Calculated properties

DFT (PBEsol) gives monoclinic RhLiZnGa intermetallic (space group Pm, no. 6) (uniaxial strain ε = +0.75% along [001]) a volume of 13.7 Å³ per atom.
HSE06 hybrid DFT gives orthorhombic Y5TiZn6 intermetallic (space group Immm, no. 71) a calculated band gap of 0.00 eV.
GFN1-xTB (tight binding) predicts that alpha-Ti (space group P6_3/mmc, no. 194) (+1% equibiaxial strain in (11-20)) has a volume of 18.5 Å³ per atom. In experiments on unstrained Ti (P63/mmc), the volume is 17.66 Å³/atom (diffraction).
HSE06+D3 gives tetragonal LiO2Br (space group P4_2/ncm, no. 138) (+2.4% biaxial (001) strain at constant perpendicular cell length) a calculated smallest direct gap of 3.329 eV.
B3LYP gives orthorhombic Ag2CaSiS4 (space group Pmn2_1, no. 31) (+3% equibiaxial strain in (001)) a calculated smallest direct gap of 3.510 eV and a median energy of the optical transitions of 7.439 eV.
r2SCAN meta-GGA predicts that hexagonal indium gallium sulfide InGaS3 (space group P6_1, no. 169) has a mean electron mass of 0.25 electron masses.
DFT (PBEsol) gives tetragonal MnCdGe2As4 (space group I-4, no. 82) an energy of formation of 0.05 eV per atom.
MACE-MPA-0 (machine-learned potential) gives monoclinic cesium tin antimonide Cs3SnSb3 (space group Cm, no. 8) an energy of formation of -0.39 eV per atom.
PET-OMAD-S (machine-learned potential) predicts that trigonal ordered Mg0.5Cd0.5Se (space group P3m1, no. 156) has an energy relative to the P-6m2 structure of -62.70 meV/atom.
DFT (PBEsol) gives monoclinic LiAuH2S2 (space group Pm, no. 6) (under 3 GPa) a mean electron mass of 0.22 electron masses.
DFT (PBEsol) predicts that orthorhombic ordered ScTe0.75Se0.25 (space group Cmmm, no. 65) (uniaxial strain ε = -1.2% along [100]) has a volume of 23.1 Å³ per atom.
r2SCAN meta-GGA predicts that rhombohedral manganese titanium chloride MnTiCl6 (space group R-3, no. 148) has a largest spin moment on one atom of 4.475 μB and a median energy of the optical transitions of 4.520 eV.
r2SCAN meta-GGA predicts that tetragonal BeGa2SiN4 (space group I-42m, no. 121) has a volume of 9.8 Å³ per atom.
r2SCAN meta-GGA predicts that orthorhombic barium titanium oxide Ba3Ti2O7 (space group Imm2, no. 44) has an energy of formation of -3.38 eV per atom.
GW (G0W0@HSE06) predicts that Si3H12AlN (space group R3m) has a calculated band gap of 7.54 eV.
mBEEF predicts that hcp Nb (space group P6_3/mmc, no. 194) has a volume of 18.1 Å³ per atom. Experiment gives Nb (Im-3m) a volume of 17.98 Å³/atom (diffraction).
evGW0@PBEsol predicts that orthorhombic lead cadmium selenide Pb3CdSe4 (space group Amm2, no. 38) (under 1 GPa) has a median energy of the optical transitions of 3.167 eV.
PET-MAD-S 1.6 (machine-learned potential) predicts that tetragonal perovskite SrMoO3 has a volume of 12.5 Å³ per atom.
r2SCAN meta-GGA gives hexagonal indium gold aluminum germanide In3AuAl3Ge2 (space group P-62m, no. 189) (+1.2% equibiaxial strain in (10-10)) a lattice constant c of 4.311 Å, a density of 6.990 g/cm³, a mean distance to the nearest neighbour of 2.737 Å, a shortest distance from In to its first shell of neighbours of 2.837 Å, a longest distance from In to its first shell of neighbours of 3.700 Å and a strain normal to the (10-10) plane of -0.982 %.
r2SCAN meta-GGA predicts that CsHgGaF6 (space group P312) has a calculated band gap of 3.76 eV.
HSE06+D3 predicts that 1T-PtS2 (+3% biaxial (10-10) strain at constant perpendicular cell length) has a mean electron mass of 0.34 electron masses.
rVV10 gives triclinic C6H8B2O4 (space group P-1, no. 2) (+2.4% equibiaxial strain in (010)) an energy relative to the unstrained cell of 1.019 meV/atom and a mean in-plane stress, positive in tension of 0.718 GPa.
PET-OMAD-S (machine-learned potential) gives Al2SbBi (space group P-4m2) an elastic constant C44 of 33.45 GPa, a Poisson's ratio (Hill average) of 0.263, a longitudinal speed of sound in a polycrystal of 3.960 km/s, a transverse speed of sound in a polycrystal of 2.244 km/s and an elastic Debye temperature of 237.8 K.
DFT-LDA predicts that monoclinic TiMo4Ru intermetallic (space group C2/m, no. 12) has a density of states within about 0.2 eV of the Fermi level of 0.799 states/eV per atom.